* AgNaCl<sub>2</sub> (P4/mmm): DFT-PBE elastic-constant Debye temperature T<sub>D</sub> 206.1 K
* B2 RhFe: DFT-PBE elastic-constant Debye temperature T<sub>D</sub> 401.1 K
* Mg<sub>3</sub>Ca<sub>3</sub>N<sub>4</sub> (P2/m): DFT-PBE elastic-constant Debye temperature T<sub>D</sub> 518.9 K
* Mg<sub>3</sub>N<sub>2</sub>O<sub>8</sub> (P2<sub>1</sub>/c): DFT-PBE elastic-constant Debye temperature T<sub>D</sub> 589.8 K
* Ni (Fm-3m): DFT-PBE elastic-constant Debye temperature T<sub>D</sub> 483.4 K; vs lab value: Debye temperature 450 K (face-centered cubic, calorimetric, low-temperature specific heat)
* GaY<sub>2</sub>N<sub>3</sub> (I4/mmm): DFT (r2SCAN) elastic-constant Debye temperature T<sub>D</sub> 593.5 K
* GaIn<sub>2</sub>P<sub>3</sub> (I-4m2): DFT (LDA) elastic-constant Debye temperature T<sub>D</sub> 334.7 K
* CoFe (Pm-3m): EAM (force field) elastic-constant Debye temperature T<sub>D</sub> 424.4 K
* NbZn (P4/mmm): DFT-PBEsol elastic-constant Debye temperature T<sub>D</sub> 385.1 K
* NbLuO<sub>4</sub> (P2/c): DFT-PBEsol elastic-constant Debye temperature T<sub>D</sub> 431.4 K
* Al: DFT-PBE elastic-constant Debye temperature T<sub>D</sub> 422.9 K; vs lab value: Debye temperature 390 K (fcc, calorimetric)
* Zn<sub>2</sub>BeS<sub>2</sub>Se (P3m1): DFT-PBEsol elastic-constant Debye temperature T<sub>D</sub> 371.8 K
* beta-Co: DFT (LDA) elastic-constant Debye temperature T<sub>D</sub> 553.9 K; vs lab value: Debye temperature 410 K (cubic)
* InB2N3 (Cmc21): DFT-PBEsol elastic-constant Debye temperature T<sub>D</sub> 827.0 K
* Sn5GeSi10 (P2): GFN1-xTB (tight binding) elastic-constant Debye temperature T<sub>D</sub> 296.5 K
* ordered GaAs<sub>0.5</sub>Sb<sub>0.5</sub> (Pmn2<sub>1</sub>): PET-OMat-S (machine-learned potential) elastic-constant Debye temperature T<sub>D</sub> 277.5 K